Calculated properties

Calculations on a neutral vacancy on the Mo sublattice (site 1 of 2) in Mo2VSnS8 (P3m1, No. 156) (cell size N_atoms = 36) with HSE yield a density of states N(E) averaged over approximately E_F ± 0.4 eV of 0.072 states/eV per atom, a DOS spin polarization near E_F of 24.42 %, a total spin magnetic moment of the cell of 3.068 μB and a maximum local spin moment of 1.167 μB.
With PET-MAD-S 1.6 (machine-learned potential), we obtain for Sn2PbGeSeTe3 (Pm) a G_VRH of 15.82 GPa, a Young's modulus (Voigt–Reuss–Hill average) of 40.34 GPa, a maximum phonon frequency at Γ (simulation cell) of 160.8 cm^-1, an energy of mixing ΔE_mix (reference states: Sn2Ge2SeTe3 and Sn2Pb2SeTe3, both in space group R3m) of 9.968 meV/atom, a Poisson's ratio (Hill) of 0.275 and a polycrystalline longitudinal sound velocity of 2.821 km/s.
Calculations on a neutral Te-on-Hg antisite defect (site 3 of 3) in MgHg3Zn2Te6 (P3m1, No. 156) (36-atom cell, μ_i = μ_i(pure element)) with HSE (remark: doubtful: it includes the strain energy of another functional's geometry) yield a formation enthalpy of 2.14 eV.
Calculations on YRhZn4 (F-43m, No. 216) with r²SCAN yield a polycrystalline longitudinal sound velocity of 4.993 km/s, a polycrystalline transverse sound velocity of 2.804 km/s and a Debye temperature Θ_D from the average sound velocity of 372.7 K.
With EV93, we obtain for a two-dimensional structure of ZrSn4S10 (C2/m, No. 12) (2-layer) an EA of 5.13 eV.
Calculations on C15 TiCo2 (Fd-3m, No. 227) with r2SCAN+rVV10 yield a density of states N(E) averaged over approximately E_F ± 0.4 eV of 1.308 states/eV per atom.
With revTPSS, we obtain for a (110)-oriented surface of NaPSe3 (C2/m, No. 12) (12.0 Å slab) (remark: doubtful: it includes the strain energy of another functional's geometry) a surface energy σ of 0.09 J m-2.
With PET-MAD-S 1.6 (machine-learned potential), we obtain for Zr3SeS (Cmcm, No. 63) a mean atomic volume of 21.2 Å³ per atom.
With r²SCAN, we obtain for Zr2ZnIn (I4/mmm) a mean atomic volume of 20.2 Å³ per atom.
With DD-RSH-CAM, we obtain for ScNbO4 (I41/a) a theoretical band-gap energy of 5.80 eV. Experimentally, ScNbO4 (monoclinic wolframite-type, P2/c) has a band gap of 4.8 eV (powder, UV-vis diffuse reflectance).
Calculations on a neutral Fe-on-Ga antisite defect in Fe3Ga (Pm-3n, No. 223) (32-site supercell, μ_Ga at the Ga-rich limit) with vdW-DF2 (remark: doubtful: it includes the strain energy of another functional's geometry) yield a formation enthalpy of -0.13 eV.
With GGA-PBEsol, we obtain for a neutral vacancy on the Sb sublattice (5-fold site) in Sr2YRh4Sb3 (P-4m2, No. 115) (cell size N_atoms = 30) a density of states N(E) averaged over approximately E_F ± 0.4 eV of 0.634 states/eV per atom.
With GAM, we obtain for the (110) surface of Mg3ScNi4 (P4/mmm) (4.4 Å film) a density of states N(E) averaged over approximately E_F ± 0.2 eV of 0.749 states/eV per atom.
Calculations on a substitutional Te impurity at the Se site in W3VS7Se (P3m1, No. 156) (site fraction 1/4) with r2SCAN+D3(BJ) yield a density of states N(E) averaged over approximately E_F ± 0.4 eV of 0.130 states/eV per atom, a DOS spin polarization near E_F of -41.76 %, a total spin magnetic moment of the cell of 3.69 μB and a maximum local spin moment of 0.926 μB.
With r²SCAN, we obtain for a (001)-oriented surface of ZrSnO4 (C2/c, No. 15) (3.8 Å slab) a valence band maximum below the vacuum level of 7.04 eV.
With r²SCAN, we obtain for Zr substituting for Y in YRhPtSi2 (Cmme) (1 in 6) a density of states N(E) averaged over approximately E_F ± 0.4 eV of 0.348 states/eV per atom.
Calculations on La2PtNi3As4 (C222, No. 21) with r2SCAN+rVV10 yield a density of states N(E) averaged over approximately E_F ± 0.4 eV of 0.471 states/eV per atom.
With r²SCAN, we obtain for a neutral Y-on-In antisite defect (12-fold site) in YFeIn5 (P4/mmm, No. 123) (cell size N_atoms = 28) an average nearest-neighbor outward relaxation at the defect site of 0.015 angstrom and a largest displacement of a host atom of 0.139 angstrom.
With r²SCAN, we obtain for a substitutional Cl impurity at the O site (site 2 of 3) in La2WO6 (P21/c, No. 14) (doped with 4.17% chlorine) (remark: doubtful: differences from other cells or methods may come from unequal k-meshes, smearings or other settings) a maximum local spin moment of 0.396 μB.
Calculations on the (11-20) surface of PtNi3Cu2Al4 (P3m1) (6.0 Å film) with PET-OMat-S (machine-learned potential) yield a surface energy σ of 1.45 J m-2.
Calculations on a neutral Ga-on-Mg antisite (next to 4 Ga and 8 Mg) in Mg6GaSn (P4/mmm) (32-atom cell, from the pure elements) with r²SCAN yield a formation enthalpy of -0.09 eV.
Calculations on a (100)-oriented surface of Sr2Sb2Te (I4/mmm, No. 139) (8.6 Å slab) with SevenNet-0 (machine-learned potential) yield a surface energy σ of 0.29 J m-2.
Calculations on a substitutional Pb impurity at the W site in MnP-type tungsten monophosphide (Pnma, No. 62) (site fraction 1/16) with GGA-PBEsol yield a density of states N(E) averaged over approximately E_F ± 0.4 eV of 0.509 states/eV per atom.
Calculations on a substitutional I impurity at the S site in V2CS (R-3m, No. 166) (site fraction 1/7) with r²SCAN yield a substitution energy E_sub of 3.27 eV.